Computed values

C1 N3 Ti4 in Cmmm, No. 65 by PET-OMAD-S (machine-learned potential) => bulk modulus 282 GPa
Au1 Cu4 Sn1 in F-43m, No. 216 by hybrid DFT (HSE06) (remark: without LO-TO splitting) => highest optical phonon frequency at Γ 296 cm^-1
rutile GeO2 in P4_2/mnm, No. 136, -2.25% biaxial strain in the (110) plane by DFT-PBEsol => elastic strain energy 20.65 meV/atom, direction-averaged in-plane stress σ_ip (positive for tension) -16.38 GPa
Nb2 Pt1 S8 Ti1 in P3m1, No. 156, +2.4% biaxial strain in the (0001) plane by HSE12s+SOC => D(E) averaged from about 0.4 eV below to about 0.4 eV above E_F 0.338 states/eV per atom
Ag1 In1 Te2 in I-42d, No. 122, +2.25% uniaxial strain along [110], other dimensions held by PET-MAD-S 1.6 (machine-learned potential) => elastic strain energy 3.512 meV/atom, axial stress under uniaxial loading (tensile positive) 1.438 GPa
Ba2 Ca1 O6 W1 in C2/m, No. 12, +2% uniaxial strain along [001] by DFT (r2SCAN) => cell volume per atom 15.0 Å3/atom; vs experiment: unstrained Ba2 Ca1 O6 W1 (I4/m): volume 14.81 Å³/atom (diffraction)
In1 Li1 Pt1 Zr1 in F-43m, No. 216, +2% biaxial strain in the (001) plane, other dimensions held by DFT (r2SCAN) => elastic strain energy 11.18 meV/atom, direction-averaged in-plane stress σ_ip (positive for tension) 5.259 GPa
Ag1 Y5 in P4/mmm, No. 123 by DFT-PBEsol => c-axis resistivity scaling figure of merit (ρ_0λ) 33.74 10⁻¹⁶ Ω m², ν_H 0.274, aggregate compressional wave velocity V_P 3.886 km s⁻¹, v_t (polycrystal) 2.168 km s⁻¹, Debye temperature (elastic) 235.6 K
ordered Mo0.75W0.25O3 in Cm, No. 8, +2.4% biaxial strain in the (001) plane by hybrid DFT (HSE06) => calculated smallest direct gap 2.886 eV
L10 NiFe in P4/mmm, No. 123, +2.4% shear strain between [001] and [100] by DFT (r2SCAN) => mean distance to the closest neighbouring atom 2.484 angstrom, minimum first-shell distance around Fe 2.484 angstrom, first-shell Fe bond distance (max.) 2.527 angstrom
Ag2 Al2 Cu3 in C2/m, No. 12 by hybrid DFT (HSE06) => D(E) averaged from about 0.2 eV below to about 0.2 eV above E_F 0.225 states/eV per atom, Voigt–Reuss–Hill shear modulus 41.08 GPa, Hill Young's modulus E_H 109.8 GPa, ν_H 0.337, aggregate compressional wave velocity V_P 4.673 km s⁻¹, v_t (polycrystal) 2.320 km s⁻¹
Ba4Li3AgP4 in Imm2 by MACE-MPA-0 (machine-learned potential) => ΔH_f -0.87 eV/atom
Mg1 Pb1 Sn2 Te4 in P2/m, No. 10, +4.5% biaxial strain in the (001) plane by DFT (r2SCAN) => wavenumber of the lowest-lying optical phonon at the Brillouin zone centre (negative if imaginary) -58.58 cm^-1
Ge1 S3 Se7 Zr4 in P3m1, No. 156, on the lattice of HfZr4S3Se7 by HSE06+D3(BJ) => calculated band gap 0.35 eV
As1 B5 N2 P2 in I-4m2, No. 119, at 7.5 GPa by BEEF-vdW => cell volume per atom 9.4 Å3/atom
Al1 La2 Te1 in Cmcm, No. 63, on the lattice of La2InTe by DFT-PBEsol (remark: without LO-TO splitting) => highest optical phonon frequency at Γ 260 cm^-1
D019 Fe3Ga, -0.8% biaxial strain in the (10-10) plane by PET-OMat-S (machine-learned potential) (remark: without LO-TO splitting) => highest optical phonon frequency at Γ 288 cm^-1
La1 Li1 Te2 in P-3m1, No. 164 by DFT (r2SCAN) => harmonic average of the effective mass of holes over crystal directions 0.479 m_0
Ga2 Se1 Te2 in Imm2, No. 44, +3% biaxial strain in the (001) plane by DFT-PBEsol (remark: doubtful) => average ε_∞ 10.40, n_avg (long-wavelength limit, mean over directions) 3.225
O8 P2 Sr1 Zr1 in P-3, No. 147 by SevenNet-l3i5 (machine-learned potential) => wavenumber of the lowest-lying optical phonon at the Brillouin zone centre (negative if imaginary) -56.60 cm^-1
Li5NBr2 in Immm, +1.12% shear strain between [010] and [100] by PET-OMat-S (machine-learned potential) => elastic strain energy 0.138 meV/atom, shearing stress 0.235 GPa
CaSF in C2/m by hybrid DFT (HSE06) => mass density 2.825 g cm⁻³, mean distance to the closest neighbouring atom 2.262 angstrom, lattice constant a 5.419 angstrom, lattice constant b 5.419 angstrom, c 7.781 angstrom, angle between the a and c axes of the conventional cell 110.3 deg
ordered Ta0.75Nb0.25VAl in Pmm2, No. 25 by DFT (r2SCAN) => D(E) averaged from about 0.4 eV below to about 0.4 eV above E_F 0.776 states/eV per atom, highest Gamma-point phonon wavenumber of the calculated cell 530.3 cm^-1, TaVAl–NbVAl mixing energy (Imma endmembers as reference) 0.901 meV/atom
As1 Au1 Ca1 Sr1 in F-43m, No. 216 by DFT-PBEsol => bulk modulus 52 GPa